{"formula": "cubic K2SiF6", "sg": "Fm-3m", "xc": "HSE06@PBE", "calculated band gap [eV]": 9.80, "measured": "optical gap 9.6 eV (powder, 7.3 K, exciton peak in synchrotron VUV luminescence excitation spectrum)"}
{"formula": "Ca₃BN₃", "sg": "P4/mmm", "case": "-1.2% biaxial strain in the (001) plane", "xc": "HSE06@PBE", "calculated band gap [eV]": 1.62}
{"formula": "Zn2STe", "sg": "R3m", "case": "+1.5% biaxial strain in the (0001) plane", "xc": "GGA-PBEsol", "calculated band gap [eV]": 0.30, "measured": "unstrained ZnS0.5Te0.5 (alloy): band gap 2.36 eV"}
{"formula": "A-lanthanum oxide", "xc": "PBE0@PBE", "calculated band gap [eV]": 6.47, "measured": "band gap 5.34 eV (optical spectra)"}
{"formula": "fluorite CdF2", "sg": "Fm-3m", "case": "at 2.5 GPa", "xc": "PBE+SOC", "calculated band gap [eV]": 3.15, "measured": "CdF2 (Fm-3m) at ambient pressure: band gap 7.8 eV (an indirect gap, at an unstated temperature)"}
{"formula": "T2-MgAl₂C₂", "case": "+2% uniaxial strain along [11-20]", "xc": "HSE03", "calculated band gap [eV]": 2.15}
{"formula": "cubic spinel zinc indate", "xc": "GGA-PBEsol", "calculated band gap [eV]": 1.25}
{"formula": "cubic sodium sulfide", "case": "-2% biaxial strain in the (001) plane", "xc": "DFT-LDA", "calculated band gap [eV]": 2.62}
{"formula": "TaTiMo", "sg": "I4mm", "xc": "revPBE", "calculated band gap [eV]": 0.00}
{"formula": "Hg₄Se₃S", "sg": "P-43m", "xc": "GGA-PBEsol", "calculated band gap [eV]": 0.00}
{"formula": "B₄As₃N", "sg": "P-43m", "xc": "HSE06+D3(BJ)", "calculated band gap [eV]": 0.91}
{"formula": "NaInSe2", "sg": "R-3m", "case": "at 4 GPa", "xc": "HSE06@PBE", "calculated band gap [eV]": 1.83}
{"formula": "LiBGeO₄", "sg": "I-4", "case": "-0.8% biaxial strain in the (001) plane", "xc": "HSE06@PBE", "calculated band gap [eV]": 6.70}
{"formula": "rock-salt barium sulfide", "xc": "LDA (VWN)", "calculated band gap [eV]": 1.98, "measured": "band gap 3.81 eV (NaCl type, single crystal, 2 K, indirect, X conduction band to Γ valence band)"}
{"formula": "ZrS", "sg": "P4/nmm", "case": "+2.25% shear strain between [100] and [001]", "xc": "GGA-PBE", "calculated band gap [eV]": 0.00, "measured": "unstrained ZrS (NaCl type, Fm-3m): band gap 0 eV (a metal, no gap)"}
{"formula": "hexagonal potassium antimonide", "xc": "GW (G0W0@PBE)", "remark": "doubtful: differences from other cells or methods may come from unequal k-meshes, smearings or other settings", "calculated band gap [eV]": 0.83, "measured": "band gap 1.1 eV (hexagonal, n-type photocathode)"}
{"formula": "B₂PSb", "sg": "R3m", "xc": "PBE0@PBE", "calculated band gap [eV]": 1.56}
{"formula": "B2 RuAl", "sg": "Pm-3m", "case": "at 3 GPa", "xc": "MS2", "calculated band gap [eV]": 0.00, "measured": "RuAl (Pm-3m) at ambient pressure: band gap 0 eV (metallic, no gap)"}
{"formula": "zinc-blende boron arsenide", "case": "+3% biaxial strain in the (001) plane", "xc": "GW (G0W0@PBE)", "calculated band gap [eV]": 1.16, "measured": "unstrained BAs (zincblende, F-43m): band gap 1.82 eV"}
{"formula": "BaScGeH", "sg": "P3m1", "case": "on the lattice of BaAlGeH", "xc": "GGA-PBEsol", "calculated band gap [eV]": 0.92}
{"formula": "GeSi3", "sg": "P3m1", "case": "-1% uniaxial strain along [0001]", "xc": "GW (G0W0@PBE)", "calculated band gap [eV]": 0.80}
{"formula": "TiV₂CN₂", "sg": "P-6m2", "xc": "GGA-PBE", "calculated band gap [eV]": 0.00}
{"formula": "ZrWC2", "sg": "P-6m2", "xc": "r²SCAN", "calculated band gap [eV]": 0.00}
{"formula": "3C-silicon carbide", "case": "+1% uniaxial strain along [001]", "xc": "HSE06@PBE", "calculated band gap [eV]": 2.19, "measured": "unstrained SiC (3C, F-43m): band gap 2.2 eV (298 K)"}